| Formula | Space group | Case | measured | Theory | Remark | Result |
|---|---|---|---|---|---|---|
| hexagonal GaBNAs | P-6m2, No. 187 | +0.5% biaxial strain in the (0001) plane | - | B3PW91 | - | calculated energy gap 0.88 eV |
| trigonal VTa3N2 | P3m1, No. 156 | - | - | DFT-PBEsol | without LO-TO splitting | top zone-centre optical mode 597 1/cm |
| RbNa2LaI6 | R3 | - | - | SevenNet-l3i5+D3(BJ) (machine-learned potential) | - | min. optical phonon freq. at Γ (imag. as negative) 26.80 1/cm |
| tetragonal GaAuHf4 | I422, No. 97 | - | - | DFT-PBEsol | - | E_f -0.37 eV per atom |
| monoclinic GaNa3P2O8 | C2/m, No. 12 | - | - | DFT-HSE06 | - | calculated lowest direct band-gap energy E_dir 6.442 eV |
| TaRuBi | F-43m | on the lattice of TaRuSb | - | HSE03 | - | calculated lowest direct band-gap energy E_dir 1.827 eV |
| chalcopyrite ZnGeP2 | - | - | smallest direct gap 2.34 eV (chalcopyrite, 298 K, at Gamma) | DFT-HSE06 | - | calculated lowest direct band-gap energy E_dir 2.035 eV |
| LaCdSi | P63/mmc | - | - | DFT-HSE06 | - | volume 25.0 A^3/atom |
| monoclinic ZrSe2 | P21/m, No. 11 | - | ZrSe2 (P-3m1): smallest direct gap 1.61 eV | HSEsol | - | calculated lowest direct band-gap energy E_dir 1.458 eV |
| Rb3LuCl6 | R-3 | - | - | DFT-HSE06 | - | volume 35.6 A^3/atom |
| trigonal Ba3OS2 | P-3m1, No. 164 | - | - | r2SCAN0 | - | calculated lowest direct band-gap energy E_dir 4.100 eV |
| K2ThSnSe2S2 | P2/m | - | - | DFT-r2SCAN | - | conduction-band effective mass 0.82 m_0 |
| cubic antiperovskite Mg3NSb | - | at 4 GPa | Mg3NSb (Pm-3m): smallest direct gap 1.3 eV (film, 295 K, optical absorption onset) | PBEsol0 | - | calculated energy gap 2.20 eV |
| tetragonal ordered LiMg0.5Zn0.25Cd0.25As | I-42m, No. 121 | - | - | MN15-L | - | direction-averaged hole mass mh (harmonic mean) 0.268 m_0 |
| orthorhombic AlB2P2As | Imm2, No. 44 | - | - | DFT-HSE06 | - | calculated energy gap 0.95 eV |
| orthorhombic ordered Cd0.25Zn0.75S | Amm2, No. 38 | - | - | DFT-PBEsol | - | E_f -0.72 eV per atom |
| trigonal ZrSi2Ge3 | P3m1, No. 156 | - | - | DFT-HSE06 | - | min. optical phonon freq. at Γ (imag. as negative) -34.58 1/cm |
| monoclinic ordered Ba1.25Sr0.75Au | Cm, No. 8 | - | - | SevenNet-l3i5 (machine-learned potential) | - | aggregate shear-wave velocity VS 0.940 km/s; Debye temperature (elastic) 84.42 K |
| W3MoC4 | Cmm2 | - | - | PBEsol+DMFT | - | largest persistent d-electron local moment in the paramagnet 0.027 μ_B; largest equal-time local magnetic moment of any d shell 1.698 μ_B; quasiparticle mass enhancement 1/Z 1.015 |
| tetragonal RuCoNbSi2 | I-4m2, No. 119 | - | - | PET-OMat-S (machine-learned potential) | without LO-TO splitting | top zone-centre optical mode 553 1/cm |
| monoclinic ordered Zr0.5Ti0.5S3 | Pm, No. 6 | +5.4% shear strain between [010] and [001] | - | DD-RSH-CAM | - | calculated lowest direct band-gap energy E_dir 1.659 eV |
| YSc2In3N6 | P3m1 | - | - | DFT-PBEsol | - | single-crystal elastic constant C13 98.27 GPa; single-crystal elastic constant C33 349.1 GPa; single-crystal elastic constant C44 90.51 GPa; Voigt-Reuss-Hill Poisson ratio ν_VRH 0.258; polycrystalline longitudinal elastic wave velocity vl 6.974 km/s; aggregate shear-wave velocity VS 3.981 km/s |
| hexagonal HfTe2 | P63mc, No. 186 | -2% biaxial strain in the (0001) plane | - | r2SCAN+rVV10 | - | a 3.892 Å; lattice parameter c 13.90 Å; density 7.900 g/cm3; mean nearest-neighbor separation 2.867 Å; minimum distance from Hf to its nearest neighbors 2.865 Å; d_max from Hf to its first coordination shell 2.870 Å |
| triclinic PbSnCd2Ge2P2As2 | P1, No. 1 | +1.6% biaxial strain in the (100) plane, other dimensions held | - | MACE-MPA-0 (machine-learned potential) | - | E_strain 3.601 meV/atom; half-trace of the in-plane stress tensor (compression negative) 1.371 GPa |